We ran GGA-PBE on V$_3$In$_3$N$_8$ (space group Pm) (+3.6% biaxial strain in the (001) plane, other dimensions held) and found that its average nearest-neighbour interatomic distance is 1.909 Å, its min. N–1NN distance is 1.728 Å and its distance from nitrogen to the furthest atom in its first coordination sphere is 2.377 Å.
We ran GGA-PBEsol on W$_2$Si$_3$C$_5$ (space group I$\bar{4}$m2) (-3% biaxial strain in the (001) plane, other dimensions held) (remark: doubtful: the average over energy may be far from the value at the Fermi level itself, and can even change the other way) and found that its electronic density of states near the Fermi level (within about 0.2 eV) is 0.346 states/eV per atom.
When InAl$_3$AsBi$_3$ (space group Cm) (+2.4% biaxial strain in the (001) plane) is calculated with r²SCAN, the strain-induced change in total energy is 8.822 meV atom⁻¹ and the ⟨σ$_∥$⟩ (tension positive) is 1.850 GPa.
When Li$_7$AuO$_4$ (space group R$\bar{3}$m) (at 4 GPa) is calculated with GGA-PBE, the hole effective mass (harmonic mean over directions) is 2.056 m_0.
We ran LDA on Pd$_4$HfTe$_5$Se$_5$ (space group P3m1) (remark: doubtful: it includes the strain energy of another functional's geometry) and found that its formation energy from the elements is -0.39 eV/atom.
We ran r²SCAN on Ga$_2$YN$_3$ (space group P$\bar{3}$m1) and found that its frequency of the lowest Γ-point optical mode (negative values denote imaginary frequencies) is -135.8 cm⁻¹, its average electronic part of the relative permittivity is 8.432 and its long-wavelength refractive index n$_∞$ averaged over polarisation directions is 2.904.
We ran LDA on SnSi$_5$ (space group Imm2) and found that its bulk elastic modulus is 85 GPa.
We ran SevenNet-0+D3(BJ) (machine-learned potential) on FeNaO$_2$ (space group C2/m) (+1% biaxial strain in the (100) plane) and found that its mean atomic volume is 10.9 A^3/atom. Measurements on unstrained FeNaO2 (Pna21) find a volume of 13.60 Å³/atom (diffraction).
When FeHgBO$_4$ (space group Ccc2) is calculated with PBE+U, the total magnetic moment per atom is 0.00 μB per atom.
We ran PET-OMAD-S (machine-learned potential) on AlBP$_2$ (space group P$\bar{3}$m1) (remark: doubtful: it includes the strain energy of another functional's geometry) and found that its formation energy from the elements is 0.06 eV/atom.
When AlTaZrC (space group P$\bar{3}$m1) is calculated with GGA-PBE, the electronic density of states near the Fermi level (within about 0.4 eV) is 0.363 states/eV per atom.
We ran MACE-MPA-0 (machine-learned potential) on SnZrSe$_4$ (space group I$\bar{4}$) (remark: doubtful: it relaxed to a cell whose proportions differ from the given one's by over 8%) and found that its elastic constant C$_{11}$ is 14.00 GPa, its elastic constant C$_{12}$ is 0.05 GPa, its elastic constant C$_{13}$ is 4.47 GPa, its elastic constant C$_{33}$ is 9.18 GPa and its elastic constant C$_{44}$ is -1.62 GPa.